According to SevenNet-l3i5 (machine-learned potential), aluminum antimonate (space group P2/c, #13) has a formation energy of -2.08 eV per atom.
According to PET-OMat-S (machine-learned potential), Co2Fe (space group C2/c, #15) has a formation energy of 0.03 eV per atom.
According to GGA-PBEsol, SrIrFeB2 (space group I-4m2, #119) has a formation energy of -0.37 eV per atom.
According to r2SCAN+SOC, HfZrCSe (space group P63mc, #186) has a formation energy of -1.38 eV per atom.
According to mBEEF, NbPdAl (space group P63/mmc) has a formation energy of -0.60 eV per atom.
According to rVV10, HfPt2S2Se4 (space group Cm, #8) has a formation energy of -0.71 eV per atom.
According to HSE06 hybrid DFT, BaIr (space group P63/mmc, #194) (remark: doubtful: it includes the strain energy of another functional's geometry) has a formation energy of -0.23 eV per atom.
At the MACE-MPA-0 (machine-learned potential) level, SrCdO2 (space group Pnma) shows a formation energy of -2.02 eV per atom.
At the BLYP level, CaZn3O4 (space group P-4m2, #115) shows a formation energy of -2.09 eV per atom.
At the r2SCAN meta-GGA level, Mo4S2Se5Te (space group P3m1, #156) (remark: doubtful: it includes the strain energy of another functional's geometry) shows a formation energy of -0.49 eV per atom.
According to GGA-PBEsol, Ba2Ca2Zn2BiAs3 (space group Cm, #8) has a formation energy of -0.92 eV per atom.
According to vdW-DF-cx, KCu2BiCl6 (space group R-3, #148) has a formation energy of -1.08 eV per atom.
According to LDA+SOC, Th2P2Se (space group P-3m1, #164) has a formation energy of -1.33 eV per atom.
According to GGA-PBEsol, Cs6B2S5O (space group Pm, #6) has a formation energy of -1.22 eV per atom.
At the RPA@r2SCAN level, TaCu2 (space group Fmmm) shows a formation energy of 0.12 eV per atom.
At the HSE06 hybrid DFT level, ZrPbO4 (space group I41md, #109) shows a formation energy of -2.11 eV per atom.
According to HSE06 hybrid DFT, NbZrCN (space group R3m, #160) has a formation energy of -1.20 eV per atom.
At the r2SCAN meta-GGA level, Na2HgSnCl6 (space group R3, #146) shows a formation energy of -1.39 eV per atom.
At the PET-OMAD-S (machine-learned potential) level, PtCu (space group P4/nmm, #129) shows a formation energy of -0.09 eV per atom.
At the SevenNet-0 (machine-learned potential) level, strontium hafnate (space group C2/m, #12) shows a formation energy of -3.34 eV per atom. Experiment gives SrHfO3 (Pnma) a formation enthalpy of -1784 kJ/mol (298 K, Kubaschewski's thermochemical tables).
According to DFT-LDA, NiCu2Pt (space group P4/mmm, #123) has a formation energy of -0.05 eV per atom.
At the MS-B86bl level, MoTaNbC3 (space group P-3m1, #164) shows a formation energy of -0.32 eV per atom.
At the r2SCAN meta-GGA level, Sc2S2Te (space group Immm) shows a formation energy of -1.94 eV per atom.
At the r2SCAN+D3(BJ) level, CuNCO (space group P21/m, #11) shows a formation energy of -0.34 eV per atom.